Calculated properties

According to HSE06@PBE, a gallium atom occupying an aluminum lattice site (site 2 of 4) in InAl4As4Sb in Imm2, no. 44 (substitution level 1/12) has a calculated largest spacing between adjacent energy levels near the Fermi level of 1.558 eV and a calculated occupied-unoccupied gap of 1.558 eV.

At the PBE level, a neutral fluorine monovacancy in BaCdPF in P4/nmm, no. 129 (calculated in a cell of 32 atoms) shows a calculated largest spacing between adjacent energy levels near the Fermi level of 0.867 eV and a calculated occupied-unoccupied gap of 0.000 eV.

According to PBE, a neutral oxygen monovacancy (site 3 of 3) in ordered Sn0.75Ge0.25O2 in Immm, no. 71 (calculated in a cell of 24 atoms) has a calculated largest spacing between adjacent energy levels near the Fermi level of 0.945 eV and a calculated occupied-unoccupied gap of 0.945 eV.

According to r2SCAN+D3(BJ), a neutral selenium monovacancy (site 2 of 3) in ordered GaTe0.25Se0.75 in P3m1, no. 156 (calculated in a cell of 32 atoms) (remark: doubtful) has a calculated largest spacing between adjacent energy levels near the Fermi level of 0.419 eV.

At the HSE06 level, Cd substituting for Na (site 2 of 3) in NaAgCl2 in P3m1 (16.7% Cd) (remark: doubtful: the moment doesn't fit the electron count, so bands are partly filled on this k-mesh) shows a calculated largest spacing between adjacent energy levels near the Fermi level of 0.935 eV, a calculated occupied-unoccupied gap of 0.000 eV, a net μ_spin per cell of 0.777 μ_B and a maximum local spin moment of 0.298 μ_B.

At the HSE06@PBE level, ordered Mg0.75Zn0.25O in C2/m, no. 12 shows a calculated largest spacing between adjacent energy levels near the Fermi level of 5.209 eV and a calculated occupied-unoccupied gap of 5.209 eV.

According to r2SCAN, AlPb11S4Se4Te4 in P3m1, no. 156 (remark: doubtful: the moment doesn't fit the electron count, so bands are partly filled on this k-mesh) has a calculated largest spacing between adjacent energy levels near the Fermi level of 0.771 eV and a calculated occupied-unoccupied gap of 0.000 eV.

At the PW91+U level, a europium atom occupying a potassium lattice site (10-fold site) in K4ZnP2 in R-3m, no. 166 (substitution level 1/16) (remark: doubtful) shows a calculated largest spacing between adjacent energy levels near the Fermi level of 0.944 eV.

At the HSE06 level, ordered In0.25Ga0.75S in P3m1, no. 156 shows a calculated largest spacing between adjacent energy levels near the Fermi level of 2.219 eV and a calculated occupied-unoccupied gap of 2.219 eV.

At the HSEsol level, a neutral selenium monovacancy (site 1 of 3) in WMoSSe3 in P3m1, no. 156 (calculated in a cell of 24 atoms) shows a calculated largest spacing between adjacent energy levels near the Fermi level of 0.422 eV and a calculated occupied-unoccupied gap of 0.422 eV.

Experiment gives unstrained SiC (phase not stated) a band gap of 3.26 eV. According to PBE+D3(BJ), SiC in Cmc21, no. 36 (at a (11-20) biaxial strain of +2%) has a calculated largest spacing between adjacent energy levels near the Fermi level of 2.250 eV and a calculated occupied-unoccupied gap of 2.250 eV.

At the LDA level, ordered Sn0.125Si0.875C in Cm, no. 8 shows a calculated largest spacing between adjacent energy levels near the Fermi level of 1.591 eV and a calculated occupied-unoccupied gap of 1.591 eV.

In the lab, undoped SrTiO3 (Pm-3m) shows a band gap of 3.2 eV (298 K). At the TPSS level, Ba substituting for Sr in cubic SrTiO3 in Pm-3m (1 in 8) shows a calculated largest spacing between adjacent energy levels near the Fermi level of 1.886 eV and a calculated occupied-unoccupied gap of 1.886 eV.

According to PBE+D3(BJ), a zinc atom occupying a gallium lattice site in In2GaAlO6 in R3, no. 146 (substitution level 1/4) has a calculated largest spacing between adjacent energy levels near the Fermi level of 2.017 eV and a calculated occupied-unoccupied gap of 0.000 eV.

Experiment gives undoped B4C (rhombohedral, R-3m) a band gap of 2.1 eV (298 K, listed as direct). At the HSE06@PBE level, a neutral carbon monovacancy (2-fold site) in rhombohedral B4C (calculated in a cell of 30 atoms) (remark: doubtful) shows a calculated largest spacing between adjacent energy levels near the Fermi level of 1.219 eV.

According to PBE0@PBE, neutral molybdenum on the tungsten site in ordered W0.5Mo0.5Te2 in Pmma, no. 51 (calculated in a cell of 24 atoms) (remark: doubtful: the step to a band edge, which was taken from another method's bands, may not hold here) has a calculated largest spacing between adjacent energy levels near the Fermi level of 1.783 eV and a calculated occupied-unoccupied gap of 1.783 eV.

At the r2SCANh level, Na2ThF6 in P-62m shows a calculated largest spacing between adjacent energy levels near the Fermi level of 8.606 eV and a calculated occupied-unoccupied gap of 8.606 eV.

When GaAlO3 (alloy, R-3c) is measured, the band gap is 6.45 eV (film, XPS energy-loss onset). According to HSE06@PBE, GaAlO3 in R32 has a calculated largest spacing between adjacent energy levels near the Fermi level of 5.849 eV and a calculated occupied-unoccupied gap of 5.849 eV.

According to BLYP, LiBiHf2O6 in R3, no. 146 has a calculated largest spacing between adjacent energy levels near the Fermi level of 3.141 eV and a calculated occupied-unoccupied gap of 3.141 eV.

According to LDA, a germanium atom occupying an aluminum lattice site in AlBNP in P3m1, no. 156 (substitution level 1/9) has a calculated largest spacing between adjacent energy levels near the Fermi level of 0.732 eV and a calculated occupied-unoccupied gap of 0.000 eV.

According to PBEsol, a zinc atom occupying a gallium lattice site (site 3 of 3) in ordered Ga0.5Al0.5As in P3m1, no. 156 (substitution level 1/9) (remark: doubtful) has a calculated largest spacing between adjacent energy levels near the Fermi level of 0.796 eV.

At the r2SCAN level, a zinc atom occupying a magnesium lattice site in ilmenite-type MgMnO3 (substitution level 1/8) shows a calculated largest spacing between adjacent energy levels near the Fermi level of 2.628 eV and a calculated occupied-unoccupied gap of 2.628 eV.

In experiments on undoped HfSiO4 (amorphous), the band gap is 6.0 eV. According to HSE03, a silver atom occupying a silicon lattice site in HfSiO4 in F-43m, no. 216 (substitution level 1/4) has a calculated largest spacing between adjacent energy levels near the Fermi level of 2.395 eV, a calculated occupied-unoccupied gap of 0.463 eV, a net μ_spin per cell of 1 μ_B and a maximum local spin moment of 0.217 μ_B.

According to r2SCAN+D3(BJ)-ATM, a neutral oxygen monovacancy (site 2 of 6) in Mg2BiSb3O12 in Cmm2, no. 35 (calculated in a cell of 36 atoms) has a calculated largest spacing between adjacent energy levels near the Fermi level of 0.597 eV and a calculated occupied-unoccupied gap of 0.597 eV.

According to PBE+D3(BJ), ordered In0.5Al1.5O3 in R3, no. 146 has a calculated largest spacing between adjacent energy levels near the Fermi level of 3.730 eV and a calculated occupied-unoccupied gap of 3.730 eV.

In experiments on undoped InTe (I4/mcm), the band gap is 0.22 eV (polycrystal, optical absorption). At the HSE06+D3(BJ) level, a neutral tellurium monovacancy (site 2 of 2) in InTe in P-6m2, no. 187 (calculated in a cell of 32 atoms) shows a calculated largest spacing between adjacent energy levels near the Fermi level of 0.282 eV and a calculated occupied-unoccupied gap of 0.282 eV.

In the lab, Mg0.5Zn0.5O (alloy) shows a band gap of 4.5 eV (film, metastable solid solution). At the PBEsol level, a neutral Zn vacancy in MgZnO2 in P3m1 (under -4.5% of biaxial strain in the (0001) plane, 36-atom cell) (remark: doubtful: the moment doesn't fit the electron count, so bands are partly filled on this k-mesh) shows a calculated largest spacing between adjacent energy levels near the Fermi level of 1.970 eV and a calculated occupied-unoccupied gap of 0.000 eV.

Experiment gives SiO2 (α-quartz, P3121) a band gap of 8.9 eV. At the LDA level, SiO2 in P6322, no. 182 shows a calculated largest spacing between adjacent energy levels near the Fermi level of 5.287 eV and a calculated occupied-unoccupied gap of 5.287 eV.

At the HSE06@PBE level, HfGeO4 in I41/a shows a calculated largest spacing between adjacent energy levels near the Fermi level of 5.941 eV and a calculated occupied-unoccupied gap of 5.941 eV.

According to PBE0@PBE, a neutral Li interstitial in Na3SbO3 in I-43m (28-atom cell) has a calculated largest spacing between adjacent energy levels near the Fermi level of 2.998 eV, a calculated occupied-unoccupied gap of 1.160 eV, a net μ_spin per cell of 1 μ_B and a maximum local spin moment of 0.026 μ_B.

Experiment gives undoped LiSi2N3 (Cmc21) a band gap of 6.4 eV (powder). At the PBE level, an indium atom occupying a silicon lattice site in LiSi2N3 in Cmc21, no. 36 (substitution level 1/12) shows a calculated largest spacing between adjacent energy levels near the Fermi level of 4.210 eV and a calculated occupied-unoccupied gap of 0.000 eV.

Experimentally, Mg0.2Zn0.8O (wurtzite, P63mc) has a band gap of 3.58 eV (film, 300 K, UV-Vis transmittance and reflectance). According to PBEsol, ordered Mg0.2Zn0.8O in R3m, no. 160 has a calculated largest spacing between adjacent energy levels near the Fermi level of 0.889 eV and a calculated occupied-unoccupied gap of 0.889 eV.